DFT results

Crystal	Space group	Case	Functional	Remark	Result	experiment
ordered In0.25Ga0.75Se0.75S0.25	P3m1	-	PBE+D3(BJ)	-	bulk elastic modulus 30 GPa	-
vanadium(IV) sulfide	-	two-dimensional (2D) nanosheet, +1.5% uniaxial strain along the shortest lattice vector	GGA-PBE	-	electron affinity 5.81 eV	-
Ba3SrTa2O9	P-3m1	(11-20) in-plane biaxial strain of +0.8%	GGA-PBEsol	-	lattice constant a 5.936 Å; cell length c 7.682 Å; mass per unit volume 7.171 g/cm³; mean nearest-neighbour distance 2.167 Å; d_min(Sr–first shell) 2.382 Å; maximum first-shell Sr–neighbour separation r_max 2.400 Å	unstrained Ba3SrTa2O9 (P-3m1): a = 5.95, c = 7.47 Å (powder)
PbSnSTe	P4/mmm	at a pressure of 1 GPa	GGA-PBE	-	cell volume per atom 30.0 A^3/atom	-
CaMgRb2F6	Fm-3m	-0.5% strain applied along the [001] axis	PET-OMat-S (machine-learned potential)	-	ΔE vs. the undeformed cell 0.124 meV/atom; uniaxial stress (tension positive) -0.485 GPa	-
Pb3SnSeTe3	P4/mmm	+0.5% uniaxial strain along [110]	PET-OMAD-S (machine-learned potential)	-	cell volume per atom 31.8 A^3/atom	-
ReSSe	P63mc	at 2 GPa	rev-vdW-DF2	-	lattice constant a 3.133 Å; cell length c 12.60 Å; mass per unit volume 9.217 g/cm³; mean nearest-neighbour distance 2.438 Å; d_min(S–first shell) 2.369 Å; maximum first-shell S–neighbour separation r_max 2.369 Å	-
Au2ZnSnSe4	Aem2	-	AM05	-	calculated band-gap energy 0.00 eV	-
Sr2MgSn2O7	P-421m	-	LAK	doubtful: it includes the strain energy of another functional's geometry	formation enthalpy -2.44 eV/atom	-
tripotassium phosphide	P63/mmc	-	PBE+D3	doubtful: the gap is so narrow that the bands may be inverted	CBM effective mass 0.11 m_e	-
Mg2Zn3O5	Cm	-1.5% biaxial strain in the (001) plane	rigid-ion Morse (force field)	-	ΔE vs. the undeformed cell 1.928 meV/atom; avg. in-plane stress (+ = tension) -1.778 GPa	-
Sn5SeTe4	I4/mmm	-	PET-OMAD-S (machine-learned potential)	-	Voigt–Reuss–Hill shear modulus 21.65 GPa; aggregate Young's modulus Y (VRH) 56.19 GPa; C11 74.51 GPa; C12 55.20 GPa; C13 7.58 GPa; C33 127.1 GPa	-
TiMo2Co2Si3	Cmcm	at a pressure of 6 GPa	r2SCAN+rVV10	-	calculated band-gap energy 0.00 eV	-
ordered Hg0.25Mg0.75S0.5Te0.5	P3m1	-	PET-OMat-S (machine-learned potential)	-	frequency of the lowest Γ-point optical mode (negative values denote imaginary frequencies) 23.39 cm⁻¹	-
PtS2	P-3m1	-	r²SCAN	doubtful: the gap is so narrow that the bands may be crossed or inverted	calculated smallest valence-to-conduction band gap at the same k-point 0.806 eV	-
Hf2ZrNb2N5	I4mm	-	PET-MAD-S 1.6 (machine-learned potential)	-	cell volume per atom 11.4 A^3/atom	-